Benchmark for Bi2O3 (P31c)

### Bulk modulus
| source | value | notes |
|---|---|---|
| GGA-PBEsol | 46 GPa | calculated |
| lab | 32.8 GPa | equation of state from high-pressure diffraction |